DFT results

| compound | space group | system | functional | remark | result | observed |
|---|---|---|---|---|---|---|
| TaWV2S8 | P3m1 | - | rVV10 | without LO-TO splitting | ω<sub>max</sub>(Γ) 402 1/cm | - |
| Li<sub>3</sub>AuI<sub>4</sub> | Amm2 | - | DFT-r2SCAN | - | ΔE<sub>f</sub> -1.13 eV/atom | - |
| YPd<sub>4</sub>Cu<sub>2</sub>Si | R-3m | -0.75% (0001) biaxial strain | DFT (LDA) | - | density of states within about 0.2 eV of the Fermi energy 0.467 states/eV per atom | - |
| tetragonal scheelite bismuth orthovanadate | - | - | PET-OMAD-S (machine-learned potential) | - | V/N 12.6 A^3/atom | BiVO4 (Pbcn): volume = 13.51 Å³/atom (diffraction) |
| Y<sub>4</sub>Ir<sub>7</sub>Pb<sub>6</sub> | Im-3m | - | DFT-PBEsol | without LO-TO splitting | ω<sub>max</sub>(Γ) 184 1/cm | - |
| ordered In<sub>0.25</sub>Al<sub>0.75</sub>Sb<sub>0.625</sub>As<sub>0.375</sub> | P3m1 | -1.5% (0001) biaxial strain | DFT-r2SCAN | - | absorption edge at α = 10 μm⁻¹ 2.540 eV; optical reflectance for 589 nm light 33.48 %; real refractive index (589 nm) 3.736; Im(ñ) at 589 nm 0.188; real refractive index (193 nm) 1.088; Im(ñ) at 193 nm 2.410 | - |
| Co<sub>2</sub>HfSi<sub>2</sub> | I4/mmm | +2% strain applied along the [110] axis | DFT-r2SCAN | - | lattice constant a 3.731 angstrom; cell parameter along the c axis 9.493 angstrom; calculated density 8.863 g/cc; mean nearest-neighbour distance 2.351 angstrom; d<sub>min</sub>(Co–first shell) 2.225 angstrom; maximum first-shell bond length around cobalt 2.225 angstrom | - |
| Ag2MgGeS4 | I-42m | - | DFT-PBEsol | without LO-TO splitting | ω<sub>max</sub>(Γ) 401 1/cm | - |
| TaW<sub>3</sub>SSe<sub>7</sub> | Cm | - | TASK | - | density of states within about 0.4 eV of the Fermi energy 0.217 states/eV per atom | - |
| Sc8TiP6 | R-3 | at 1.5 GPa | DFT-r2SCAN | - | density of states within about 0.4 eV of the Fermi energy 0.457 states/eV per atom; Voigt–Reuss–Hill shear modulus 48.04 GPa; aggregate Young's modulus Y (VRH) 119.9 GPa; single-crystal elastic constant C11 154.2 GPa; single-crystal elastic constant C12 59.16 GPa; single-crystal elastic constant C13 53.40 GPa | - |
| TiO2(B) | C2/m | +0.5% uniaxial strain along [100] | DFT-r2SCAN | - | maximum first-shell bond length around oxygen 2.126 angstrom; average Poisson strain -0.156 % | - |
| Li4CoSn2S7 | C2 | - | DFT-PBEsol | - | largest local magnetic moment (spin contribution) 2.123 μB | - |
| C<sub>16</sub>H<sub>4</sub>Cl<sub>4</sub>As<sub>4</sub> | P-1 | - | DFT (LDA) | - | theoretical VBM–CBM gap 0.00 eV | - |
| C<sub>6</sub>H<sub>4</sub>N<sub>2</sub>O<sub>4</sub> | P2<sub>1</sub>/c | pressure: 1.5 GPa | SCAN+rVV10 | - | electron band mass 2.37 m0 | - |
| PrAgAl<sub>3</sub> | I4mm | +1.5% biaxial strain parallel to (100), zero out-of-plane strain | DFT-PBEsol | - | mean nearest-neighbour distance 2.682 angstrom; d<sub>min</sub>(Pr–first shell) 3.195 angstrom; maximum first-shell bond length around praseodymium 3.676 angstrom | - |
| Fe2AlS2 | I4/mmm | - | PET-OMat-S (machine-learned potential) | without LO-TO splitting | ω<sub>max</sub>(Γ) 386 1/cm | - |
| C<sub>6</sub>H<sub>10</sub>Cl<sub>4</sub>N<sub>4</sub>Pt | P-1 | - | HSE06+D3 | - | theoretical VBM–CBM gap 3.87 eV | - |
| TiMo<sub>5</sub> | Cmmm | - | DFT-PBEsol | - | V/N 15.3 A^3/atom | - |
| Pt<sub>2</sub>Fe<sub>5</sub>Pd<sub>3</sub> | P2/m | - | SevenNet-l3i5 (machine-learned potential) | - | Voigt–Reuss–Hill shear modulus 40.77 GPa; aggregate Young's modulus Y (VRH) 112.8 GPa; VRH Poisson's ratio 0.384; speed of sound (longitudinal, polycrystalline) 4.291 km s⁻¹; S-wave velocity of the polycrystalline material 1.861 km s⁻¹; Debye characteristic temperature from elastic data 260.0 K | - |
| InGaAl5Sb7 | R3m | - | DFT-r2SCAN | - | hole eff. mass (directional harmonic avg.) 0.214 m0; Voigt–Reuss–Hill shear modulus 30.99 GPa; aggregate Young's modulus Y (VRH) 77.90 GPa; single-crystal elastic constant C11 99.84 GPa; single-crystal elastic constant C12 32.77 GPa | - |
| Ag<sub>2</sub>CrGaO<sub>4</sub> | C2/m | - | DFT-HSE06 | - | largest local magnetic moment (spin contribution) 2.855 μB | - |
| MgZn<sub>5</sub>S<sub>4</sub>Se<sub>2</sub> | P3m1 | pressure: 1 GPa | DD-r²SCANH | - | theoretical E<sub>g</sub> (direct) 3.232 eV | - |
| La<sub>3</sub>FeSn | P4mm | - | M06-SX | - | theoretical VBM–CBM gap 0.00 eV | - |
| ordered Cd<sub>0.4</sub>Mg<sub>0.6</sub>S<sub>0.6</sub>Se<sub>0.4</sub> | Imm2 | -0.8% (010) biaxial strain | DFT-r2SCAN | - | maximum first-shell bond length around cadmium 2.630 angstrom; lattice strain Δd/d<sub>0</sub> of the (010) planes 0.778 % | - |